Calculated properties

C15 TaCo2 (Fd-3m, No. 227) by PBE → formation energy from the elements -0.2 eV per atom
hexagonal MnRuAs (P-62m, No. 189), at 3 gigapascals by SevenNet-0 (machine-learned potential) (remark: doubtful: it relaxed to a cell whose proportions differ from the given one's by over 8%) → atomic volume 14 Å³/atom [observed: MnRuAs (P-62m) at ambient pressure: volume 14.76 Å³/atom (diffraction)]
monoclinic In4BSb5 (Cm, No. 8) by PET-OMat-S (machine-learned potential) → Hill shear modulus 22.27 GPa, E_Hill 57.04 GPa, ν_H 0.281, Vickers hardness predicted by an empirical model 3.363 GPa, longitudinal wave speed c_L in a polycrystal 3.616 km s⁻¹, aggregate shear-wave velocity V_S 1.997 km s⁻¹
orthorhombic ScPb2TaO6 (Amm2, No. 38) by SevenNet-l3i5 (machine-learned potential) → bulk modulus B_0 100 GPa